crystal; space group; system; functional; remark; result; measured
rhombohedral As₄Ga₃In₄P₃; R3m, No. 160; -; hybrid DFT (HSE06); -; "a-axis lattice constant 4.129 angstrom; unit-cell parameter c 71.03 angstrom; crystallographic density D_x 5.041 g/cc; average nearest-neighbor distance ⟨d_NN⟩ 2.489 angstrom; minimum distance from As to its nearest neighbors 2.460 angstrom; longest As–neighbour distance in the first coordination sphere 2.645 angstrom"; -
Ga4Al4AsPSb6; Cm; at 1.5 GPa; DFT-PBEsol; -; average DOS within approximately ±0.4 eV of the Fermi level 0.059 states/eV per atom; -
NiAs-type niobium monosulfide; -; pressure: 5 GPa; BLYP; -; cell volume per atom 16.3 Å³/atom; NbS (P63/mmc) at ambient pressure: volume 15.42 Å³/atom (diffraction)
trigonal Ir₃MnSc₂; P3̄m1, No. 164; -; DFT-PBEsol; -; cell volume per atom 15.3 Å³/atom; -
monoclinic C₁₈H₁₆O₄S₂; P2₁/c, No. 14; -; HSE06+D3; -; "minimum distance from O to its nearest neighbors 1.351 angstrom; longest O–neighbour distance in the first coordination sphere 1.418 angstrom"; -
Ru2PdNi3GeSi2; Ama2; -; DFT (r2SCAN); -; average DOS within approximately ±0.4 eV of the Fermi level 0.573 states/eV per atom; -
C14H12O8S4; P-1; at 3 GPa; r²SCAN+D3(BJ); -; cell volume per atom 9.3 Å³/atom; C14H12O8S4 (P-1) at ambient pressure: volume 11.43 Å³/atom (100 K, diffraction)
monoclinic Au₅K₇O₁₆Sb₄; P2, No. 3; -; DFT-PBEsol; -; directionally averaged hole effective mass (harmonic mean) 2.253 mₑ; -
monoclinic Ag₄Cu₃Ir; C2/m, No. 12; -; DFT-PBEsol; -; cell volume per atom 14.4 Å³/atom; -
orthorhombic AuBa; Pnma, No. 62; -; DFT-PBEsol; -; formation energy -0.67 eV/atom; -
monoclinic S₄Sn₃Te₄Ti; C2, No. 5; -1.5% (100) biaxial strain; DFT (r2SCAN); -; "longest S–neighbour distance in the first coordination sphere 2.661 angstrom; relative change in the (100) interplanar spacing 1.777 %"; -
cubic Cs₂F₆KMo; Fm3̄m, No. 225; -; DFT (r2SCAN); -; cell volume per atom 19.5 Å³/atom; -
tetragonal Al₂Au₂Ba; P4/nmm, No. 129; pressure: 1 GPa; DFT-PBEsol; -; computed E_gap 0.00 eV; -
tetragonal Ba₂GaNbO₆; P4/mmm, No. 123; -; hybrid DFT (HSE06); -; "a-axis lattice constant 4.015 angstrom; unit-cell parameter c 8.174 angstrom; crystallographic density D_x 6.722 g/cc; average nearest-neighbor distance ⟨d_NN⟩ 2.134 angstrom; minimum distance from Ba to its nearest neighbors 2.734 angstrom; longest Ba–neighbour distance in the first coordination sphere 3.001 angstrom"; -
rhombohedral Pb₂S₅Se₂Zn₅; R3m, No. 160; in the unit cell of Cd₂Zn₅S₅Se₂; SG4; -; directionally averaged hole effective mass (harmonic mean) 0.685 mₑ; -
orthorhombic Ag₇Al; Pmmm, No. 47; -; hybrid DFT (HSE06); -; average DOS within approximately ±0.2 eV of the Fermi level 0.227 states/eV per atom; -
monoclinic BrHOSr; C2/m, No. 12; -; DFT-PBEsol; -; bulk modulus 28 GPa; -
tetragonal InO (indium monoxide); P4₁2₁2, No. 92; -; hybrid DFT (HSE06); -; computed E_gap 3.50 eV; -
cubic Ru₃Si; Fm3̄m, No. 225; -; r²SCAN+rVV10; -; "average DOS within approximately ±0.2 eV of the Fermi level 0.930 states/eV per atom; average Fermi velocity 2.735 10⁵ m/s; spin polarization near E_F 29.48 %; maximum atom-resolved spin moment 1.689 μ_B"; -
tetragonal As₂CdPb; I4̄2d, No. 122; -; PET-MAD-S 1.6 (machine-learned potential); without LO-TO splitting; highest optical phonon frequency at Γ 200 cm^-1; -
hexagonal GeNi₆Pt; P6̄m2, No. 187; NM calculation; DFT-PBEsol; -; "average DOS within approximately ±0.2 eV of the Fermi level 1.820 states/eV per atom; total energy relative to the FM-initialised calculation 2.93 meV per Ni atom"; -
monoclinic Cu₇Pd₃; C2/m, No. 12; -; r²SCAN+D3(BJ); -; average DOS within approximately ±0.2 eV of the Fermi level 0.297 states/eV per atom; -
orthorhombic Cs₃O₄Re; Imm2, No. 44; -; HSEsol; doubtful; electron band mass 1.56 mₑ; -
Y2BiTe; Fd-3m; -; SOGGA; -; average DOS within approximately ±0.4 eV of the Fermi level 0.430 states/eV per atom; -
monoclinic TaSi₂ (tantalum disilicide); C2/m, No. 12; under uniaxial strain of -2% in the [001] direction; PET-OMAD-S (machine-learned potential); -; cell volume per atom 15.7 Å³/atom; unstrained TaSi2 (P6422): volume 14.47 Å³/atom (diffraction)
triclinic CGeSi₄Sn₂; P1, No. 1; Cm ordering, 100% unlike pairs; optPBE-vdW; -; average DOS within approximately ±0.4 eV of the Fermi level 0.182 states/eV per atom; -
trigonal CoH₆NaZn; P312, No. 149; -; TASK; doubtful; directionally averaged hole effective mass (harmonic mean) 4.405 mₑ; -
L12 Ag₃In; -; -; PET-OMAD-S (machine-learned potential); -; cell volume per atom 17.8 Å³/atom; volume 17.79 Å³/atom (diffraction)
orthorhombic calcium zirconate; -; pressure: 4 GPa; DFT (r2SCAN); -; computed E_gap 4.61 eV; -
Fe3Pd; Pmmn; -; EAM (force field); without LO-TO splitting; highest optical phonon frequency at Γ 245 cm^-1; -
AlB2-type TaB2; P6/mmm; -; PET-OMat-S (machine-learned potential); -; "stiffness matrix element C44 223.7 GPa; ν_VRH 0.221; aggregate compressional wave velocity V_P 6.781 km/s; shear sound speed (polycrystalline) 4.058 km/s; Θ_D (elastic) 637.7 K"; Debye temperature 545 K
trigonal AlIn₂N₂Sb; P3̄m1, No. 164; -; PET-OMat-S (machine-learned potential); -; formation energy -0.06 eV/atom; -